Simulation summary

| Formula | Space group | System | Theory | Remark | V/N [Å³/atom] | measured |
|---|---|---|---|---|---|---|
| MgCo2Al3 | P4/mmm | - | LDA | - | 13.3 | - |
| As1 Cl2 F1 | Cm | - | r2SCAN+D3(BJ) | doubtful: it relaxed to a cell whose proportions differ from the given one's by over 8% | 25.6 | - |
| F4 In2 K1 Tl1 | Pm | - | PET-MAD-S 1.6 (machine-learned potential) | - | 19.5 | - |
| Rh1 Sn2 | Fm-3m | under biaxial strain of -1% in the (001) plane | WC | - | 21.0 | unstrained Rh1 Sn2 (I4/mcm): volume 19.37 Å³/atom (diffraction) |
| Ni6Ge2Si | P-62m | - | MACE-MPA-0 (machine-learned potential) | - | 11.6 | - |
| Al2 Ta1 | P6_222 | 10 GPa | SevenNet-0 (machine-learned potential) | - | 15.7 | - |
| Au1 B1 Ba1 Se3 | C2/m | 6 GPa | HSE06 | - | 22.7 | - |
| N1 Sc2 | P6_3mc | - | LDA | - | 15.2 | - |
| Ge1 Hf2 O8 Si1 | I-4m2 | - | r2SCAN+D3(BJ)-ATM | - | 11.2 | - |
| CuAu-ordered GaAlAs2 | P-4m2 | at 4 GPa | LDA | - | 21.3 | - |
| Nb1 Zr5 | C2/m | - | MACE-MPA-0 (machine-learned potential) | - | 22.4 | - |
| Ga1 In3 Pd6 Ti2 | Cmmm | - | SevenNet-l3i5 (machine-learned potential) | - | 16.9 | - |
| La1 Na1 Se2 | R-3m | - | MS2 | - | 28.2 | - |
| Al4 As1 P2 Sb1 | P3m1 | - | PBEsol+D3 | - | 22.8 | - |
| Cd1 Hg1 S6 Zn4 | P3m1 | - | r2SCANh | - | 21.5 | - |
| Au2 Ba1 Ca1 Sb2 | P-3m1 | - | PBEsol | - | 27.0 | - |
| gamma-Ge3N4 | Fd-3m | -1% uniaxial deformation along [001] | Hartree-Fock | - | 9.6 | - |
| Sn5C2Si3 | R3m | - | r2SCAN | - | 23.2 | - |
| C3 Ge3 Sn2 | Fmm2 | - | HSE12+SOC | - | 16.2 | - |
| Ca1 O10 Sr1 Te2 Zn2 | C2 | - | PBEsol | - | 13.3 | - |
| Cl1 La1 Se1 | Pnma | - | r2SCAN | - | 25.5 | - |
| Ag1 Te2 Y1 | R3m | - | LDA | - | 32.5 | - |
| Cu1 Ga1 Sr1 Zn2 | Imm2 | - | PBEsol | - | 18.9 | - |
| Hf1 Se2 Sn1 Te2 | P-3m1 | -1.2% uniaxial deformation along [0001] | rVV10 | - | 28.9 | - |
| D019 Mn3Ge | - | - | PBEsol | - | 11.5 | - |
| Ba4 S1 Se3 | P4/mmm | - | PET-OMAD-S (machine-learned potential) | - | 34.5 | - |
| Na2LaBiS4 | P2/m | +1% uniaxial strain along [100] | PBEsol | - | 24.3 | - |
| Ag2Zn | I4/mmm | -1.2% biaxial strain in the (100) plane | r2SCAN | - | 16.0 | - |
| Pb1 S6 Se1 Zn6 | R3m | - | WC | - | 21.7 | - |
| Ag2 Ge1 Te3 | Imm2 | - | PBEsol | - | 30.3 | - |
| Bi1 Cs1 Li1 Rb1 | P2_1/m | - | r2SCAN+D3(BJ)-ATM | - | 42.3 | - |
| Cd2Zn3S2Te3 | R3m | - | LDA | - | 25.5 | - |